Within r²SCAN, cubic perovskite CsYbF3 is found to have a shear modulus of elasticity of 27.5 GPa, a Young's modulus of 70.7 GPa, a Poisson ratio of 0.28, a ρ_calc of 6.23 g/cm³, a modulus of hydrostatic compression of 54.6 GPa and an A_U of 1.0. La6AgIn2 (space group No. 189) was studied in r²SCAN, where its shear modulus of elasticity equals 16.0 GPa, its Young's modulus equals 41.8 GPa, its Poisson ratio equals 0.30, its ρ_calc equals 6.59 g/cm³, its modulus of hydrostatic compression equals 34.3 GPa and its A_U equals 0.27. Sc4IrCu2In (space group No. 166) was studied in r²SCAN, where its shear modulus of elasticity equals 42.7 GPa, its Young's modulus equals 113 GPa, its Poisson ratio equals 0.32, its ρ_calc equals 6.98 g/cm³, its modulus of hydrostatic compression equals 103 GPa and its A_U equals 0.51. Zn2AlCr3S8 (space group No. 166) was studied in r²SCAN, where its shear modulus of elasticity equals 48.6 GPa, its Young's modulus equals 125 GPa, its Poisson ratio equals 0.28, its ρ_calc equals 3.78 g/cm³, its modulus of hydrostatic compression equals 95.4 GPa and its A_U equals 0.33. Within r²SCAN, Sr3Cu2Sn7 (space group No. 65) is found to have a shear modulus of elasticity of 26.8 GPa, a Young's modulus of 68.3 GPa, a Poisson ratio of 0.28, a ρ_calc of 6.36 g/cm³, a modulus of hydrostatic compression of 50.4 GPa and an A_U of 0.16. Within r²SCAN, SrZnGe2 (space group Cmcm) is found to have a shear modulus of elasticity of 30.9 GPa, a Young's modulus of 78.5 GPa, a Poisson ratio of 0.27, a ρ_calc of 5.61 g/cm³, a modulus of hydrostatic compression of 56.5 GPa and an A_U of 1.3. Within r²SCAN, Ca6Ag2Zn (space group No. 69) is found to have a shear modulus of elasticity of 14.6 GPa, a Young's modulus of 37.2 GPa, a Poisson ratio of 0.27, a ρ_calc of 3.14 g/cm³, a modulus of hydrostatic compression of 27.4 GPa and an A_U of 0.03. Mg4Te3S (space group Pmm2) was studied in r²SCAN+rVV10, where its shear modulus of elasticity equals 14.7 GPa, its Young's modulus equals 39.6 GPa, its Poisson ratio equals 0.34, its ρ_calc equals 3.51 g/cm³, its modulus of hydrostatic compression equals 42.5 GPa and its A_U equals 1.1. Within r²SCAN, Nb2RhAl3 (space group No. 194) is found to have a shear modulus of elasticity of 101 GPa, a Young's modulus of 254 GPa, a Poisson ratio of 0.26, a ρ_calc of 6.64 g/cm³, a modulus of hydrostatic compression of 175 GPa and an A_U of 0.07. Within r²SCAN+rVV10, MgSe (space group No. 176) is found to have a shear modulus of elasticity of 10.4 GPa, a Young's modulus of 28.4 GPa, a Poisson ratio of 0.37, a ρ_calc of 2.73 g/cm³, a modulus of hydrostatic compression of 36.9 GPa and an A_U of 0.14. Experiment gives MgSe (Fm-3m) a bulk modulus of 62.8 GPa (powder, energy-dispersive X-ray diffraction under pressure). Experiment gives MgSe (rock salt, Fm-3m) a density of 4.21 g/cm³. Within r²SCAN, YAg4Al2 (space group No. 139) is found to have a shear modulus of elasticity of 36.7 GPa, a Young's modulus of 98.4 GPa, a Poisson ratio of 0.34, a ρ_calc of 7.46 g/cm³, a modulus of hydrostatic compression of 102 GPa and an A_U of 0.65. Within r²SCAN, SrMg3Sn2 (space group No. 12) is found to have a shear modulus of elasticity of 21.8 GPa, a Young's modulus of 55.2 GPa, a Poisson ratio of 0.27, a ρ_calc of 4.01 g/cm³, a modulus of hydrostatic compression of 39.2 GPa and an A_U of 0.48. Pd3SbAs (space group C2/m) was studied in r²SCAN, where its shear modulus of elasticity equals 28.4 GPa, its Young's modulus equals 78.5 GPa, its Poisson ratio equals 0.38, its ρ_calc equals 9.48 g/cm³, its modulus of hydrostatic compression equals 107 GPa and its A_U equals 3.0. TaCoGe (space group No. 62) was studied in r²SCAN, where its shear modulus of elasticity equals 116 GPa, its Young's modulus equals 299 GPa, its Poisson ratio equals 0.29, its ρ_calc equals 12.6 g/cm³, its modulus of hydrostatic compression equals 233 GPa and its A_U equals 0.24. Within r²SCAN, Nb2Zn3Ga (space group R-3m) is found to have a shear modulus of elasticity of 105 GPa, a Young's modulus of 259 GPa, a Poisson ratio of 0.23, a ρ_calc of 8.41 g/cm³, a modulus of hydrostatic compression of 158 GPa and an A_U of 0.02. Mg2Zr3Pd3 (space group No. 193) was studied in r²SCAN, where its shear modulus of elasticity equals 22.6 GPa, its Young's modulus equals 63.5 GPa, its Poisson ratio equals 0.41, its ρ_calc equals 7.07 g/cm³, its modulus of hydrostatic compression equals 113 GPa and its A_U equals 3.0. Within r²SCAN, La2Ru12P7 (space group P-6) is found to have a shear modulus of elasticity of 106 GPa, a Young's modulus of 275 GPa, a Poisson ratio of 0.30, a ρ_calc of 9.24 g/cm³, a modulus of hydrostatic compression of 225 GPa and an A_U of 0.23. Within r²SCAN+rVV10, Y10C3Bi4 (space group No. 139) is found to have a shear modulus of elasticity of 42.2 GPa, a Young's modulus of 107 GPa, a Poisson ratio of 0.26, a ρ_calc of 6.98 g/cm³, a modulus of hydrostatic compression of 74.9 GPa and an A_U of 0.63. Within r²SCAN, Sc4PtIn12 (space group No. 229) is found to have a shear modulus of elasticity of 30.6 GPa, a Young's modulus of 80.5 GPa, a Poisson ratio of 0.31, a ρ_calc of 7.51 g/cm³, a modulus of hydrostatic compression of 72.2 GPa and an A_U of 0.10. Hf2MoCr3 (space group No. 166) was studied in r²SCAN, where its shear modulus of elasticity equals 60.0 GPa, its Young's modulus equals 152 GPa, its Poisson ratio equals 0.27, its ρ_calc equals 10.6 g/cm³, its modulus of hydrostatic compression equals 107 GPa and its A_U equals 0.06. Within r²SCAN, MgTi3Ni4 (space group No. 166) is found to have a shear modulus of elasticity of 58.0 GPa, a Young's modulus of 153 GPa, a Poisson ratio of 0.32, a ρ_calc of 6.20 g/cm³, a modulus of hydrostatic compression of 143 GPa and an A_U of 0.04. Ca2FeSbO6 (space group No. 11) was studied in r²SCAN+U, where its shear modulus of elasticity equals 88.2 GPa, its Young's modulus equals 225 GPa, its Poisson ratio equals 0.27, its ρ_calc equals 5.01 g/cm³, its modulus of hydrostatic compression equals 166 GPa and its A_U equals 0.08. Within r²SCAN, WCr3 (space group No. 225) is found to have a shear modulus of elasticity of 131 GPa, a Young's modulus of 315 GPa, a Poisson ratio of 0.20, a ρ_calc of 10.5 g/cm³, a modulus of hydrostatic compression of 174 GPa and an A_U of 0.21. Within r²SCAN, Pt5AlGe (space group No. 123) is found to have a shear modulus of elasticity of 85.0 GPa, a Young's modulus of 226 GPa, a Poisson ratio of 0.33, a ρ_calc of 16.4 g/cm³, a modulus of hydrostatic compression of 222 GPa and an A_U of 0.38. Within r²SCAN, Zr6PtAl2 (space group P-62m) is found to have a shear modulus of elasticity of 56.7 GPa, a Young's modulus of 146 GPa, a Poisson ratio of 0.29, a ρ_calc of 7.00 g/cm³, a modulus of hydrostatic compression of 114 GPa and an A_U of 0.01. Ba6OSe3S2 (space group No. 12) was studied in r²SCAN+rVV10, where its shear modulus of elasticity equals 23.9 GPa, its Young's modulus equals 60.9 GPa, its Poisson ratio equals 0.27, its ρ_calc equals 4.90 g/cm³, its modulus of hydrostatic compression equals 44.8 GPa and its A_U equals 0.57. Ta5W6Mo (space group No. 71) was studied in r²SCAN, where its shear modulus of elasticity equals 92.3 GPa, its Young's modulus equals 248 GPa, its Poisson ratio equals 0.34, its ρ_calc equals 17.5 g/cm³, its modulus of hydrostatic compression equals 264 GPa and its A_U equals 0.13. BaCu(CO3)2 (space group P-1) was studied in r²SCAN, where its shear modulus of elasticity equals 17.8 GPa, its Young's modulus equals 46.6 GPa, its Poisson ratio equals 0.31, its ρ_calc equals 4.04 g/cm³, its modulus of hydrostatic compression equals 17.0 GPa and its A_U equals 9.9. Within r²SCAN, Fe13Co3 (space group No. 123) is found to have a shear modulus of elasticity of 89.6 GPa, a Young's modulus of 233 GPa, a Poisson ratio of 0.30, a ρ_calc of 8.15 g/cm³, a modulus of hydrostatic compression of 192 GPa and an A_U of 0.70. C7H18N2O6 (space group No. 4) was studied in r²SCAN+rVV10, where its shear modulus of elasticity equals 5.2 GPa, its Young's modulus equals 14.3 GPa, its Poisson ratio equals 0.38, its ρ_calc equals 1.39 g/cm³, its modulus of hydrostatic compression equals 18.2 GPa and its A_U equals 2.8. Within r²SCAN, TiV2Fe3 (space group No. 123) is found to have a shear modulus of elasticity of 86.5 GPa, a Young's modulus of 208 GPa, a Poisson ratio of 0.20, a ρ_calc of 6.75 g/cm³, a modulus of hydrostatic compression of 116 GPa and an A_U of 0.00. CaPd2Al5 (space group No. 71) was studied in r²SCAN, where its shear modulus of elasticity equals 43.9 GPa, its Young's modulus equals 113 GPa, its Poisson ratio equals 0.29, its ρ_calc equals 4.43 g/cm³, its modulus of hydrostatic compression equals 88.6 GPa and its A_U equals 0.14.